| Crystal | Space group | System | Method | Remark | Result | lab value |
|---|---|---|---|---|---|---|
| AuInSn3 | #9 | -1.5% uniaxial deformation along [001], cell otherwise fixed | PBE | - | electronic density of states near the Fermi level (within about 0.2 eV) 0.403 states/eV per atom; E(ε) − E(0) 1.545 meV atom⁻¹; uniaxial stress (+ tensile, − compressive) -1.192 GPa | - |
| AuScCl4 | C2/m | at 1.5 GPa | PBE+D3(BJ) | - | distance from chlorine to the furthest atom in its first coordination sphere 2.619 angstrom; relative volume change -9.470 % | - |
| ZnCdSn4O6 | #8 | - | PBE | - | cell length a 9.934 angstrom; b 5.517 angstrom; c lattice constant 8.630 angstrom; density 5.712 g cm⁻³; mean nearest-neighbour distance 2.165 angstrom; interaxial angle β in the conventional cell 113.0 deg | - |
| SnSi7 | #215 | +1.5% uniaxial deformation along [110], cell otherwise fixed | PET-OMat-S (machine-learned potential) | without LO-TO splitting | highest Γ-point phonon frequency 470 cm⁻¹ | - |
| HfTaO4 | #166 | -1.5% uniaxial deformation along [0001], cell otherwise fixed | PBE | - | mean nearest-neighbour distance 2.163 angstrom; minimum first-shell coordination distance d_min of Ta 2.155 angstrom; distance from tantalum to the furthest atom in its first coordination sphere 2.167 angstrom | - |
| rutile tin dioxide | #136 | starting from orthorhombic Pnnm | HSE06 | doubtful: it includes the strain energy of another functional's geometry | relative energy (rutile phase = 0) -0.06 meV atom⁻¹ | - |
| PbClI | F-43m | - | PBEsol | - | atomic volume 33.7 Å³/atom | - |
| ScInN2 | #166 | - | PBEsol | - | cell length a 3.249 angstrom; c lattice constant 15.55 angstrom; density 6.582 g cm⁻³; mean nearest-neighbour distance 2.261 angstrom; minimum first-shell coordination distance d_min of In 2.319 angstrom; distance from indium to the furthest atom in its first coordination sphere 2.319 angstrom | - |
| InGaNAs | P3m1 | +1.2% uniaxial strain along [1-100] | PBEsol | - | cell length a 3.635 angstrom; c lattice constant 6.597 angstrom; density 6.064 g cm⁻³; mean nearest-neighbour distance 2.235 angstrom; minimum first-shell coordination distance d_min of As 2.514 angstrom; distance from arsenic to the furthest atom in its first coordination sphere 2.552 angstrom | - |
| delta-vanadium nitride | - | - | TPSS | - | electronic density of states near the Fermi level (within about 0.2 eV) 0.833 states/eV per atom; average band velocity magnitude at EF 4.261 10⁵ m/s | - |
| PbBi | #123 | -1% equibiaxial strain in (110) | PBEsol | - | calculated E_gap 0.00 eV | - |
| Sn3C2Ge | P3m1 | - | PBEsol | - | atomic volume 19.7 Å³/atom | - |
| LiYCu4 | F-43m | -1.5% uniaxial strain along [110] | MACE-MPA-0 (machine-learned potential) | - | E(ε) − E(0) 0.965 meV atom⁻¹; uniaxial stress (+ tensile, − compressive) -1.346 GPa | - |
| HgZnSSe | P3m1 | - | HSE06 | - | calculated lowest direct bandgap 0.650 eV | - |
| Sc2GaAl3N6 | #8 | - | LDA | doubtful: it includes the strain energy of another functional's geometry | E_f -1.54 eV/atom | - |
| Pb2TiSnO6 | Fm-3m | - | SevenNet-l3i5 (machine-learned potential) | - | atomic volume 13.3 Å³/atom | - |
| anatase titanium dioxide | #141 | +3% equibiaxial strain in (100) | PET-OMAD-S (machine-learned potential) | - | atomic volume 11.7 Å³/atom | unstrained TiO2 (I41/amd): volume 12.01 Å³/atom (diffraction) |
| Pb3HfNb2O9 | Cmmm | +1% biaxial strain in the (001) plane, other dimensions held | PET-OMat-S (machine-learned potential) | - | E(ε) − E(0) 3.430 meV atom⁻¹; average of the two in-plane principal stresses (tension taken as positive) 3.792 GPa | - |
| ReWTe4 | - | two-dimensional structure | WC | - | workfunction 4.32 eV | - |
| V2O5 (vanadium pentoxide) | #139 | same cell size and shape as Ta2O5 | LDA | - | mean nearest-neighbour distance 1.899 angstrom; mean bond length between the V site and its 5 nearest neighbours 1.908 angstrom | - |
| Sc3In2N5 | #166 | +1.5% equibiaxial strain in (0001) | PBE | - | frequency of the lowest Γ-point optical mode (negative values denote imaginary frequencies) 77.16 cm⁻¹ | - |
| YLuSi2O7 | C2 | - | PBE | doubtful | direction-averaged hole mass mh (harmonic mean) 2.551 mₑ | - |
| MgZnSi2As4 | #82 | - | r2SCAN | - | calculated E_gap 1.49 eV | - |
| InBAlN3 | #156 | - | PET-OMat-S (machine-learned potential) | without LO-TO splitting | highest Γ-point phonon frequency 1159 cm⁻¹ | - |